Calculated properties

With PBEsol, we obtain for AlB2-type YB2 (P6/mmm) a bulk modulus of 173 GPa. With PET-OMat-S (machine-learned potential), we obtain for AlB2N2P (#156) a bulk modulus of 195 GPa. Calculations on MgZn2Se3 (I-4m2) with PET-OMat-S (machine-learned potential) yield a bulk modulus of 52 GPa. With PBEsol, we obtain for ordered Mg0.5Zn0.5Ag (#225) a bulk modulus of 93 GPa. With PBEsol, we obtain for zinc oxide (ZnO) (#216) (+3% biaxial strain in the (111) plane) a bulk modulus of 123 GPa. In the lab, ZnO (wurtzite (B4), P63mc) shows a bulk modulus of 136 GPa (powder, 300 K, high-pressure XRD). Calculations on HgZn2SSe2 (#119) with PBEsol yield a bulk modulus of 64 GPa. Calculations on InAuAgSb (P3m1) with PET-OMat-S (machine-learned potential) yield a bulk modulus of 66 GPa. Calculations on Ti3Mo3Al2 (#155) with r2SCAN yield a bulk modulus of 168 GPa.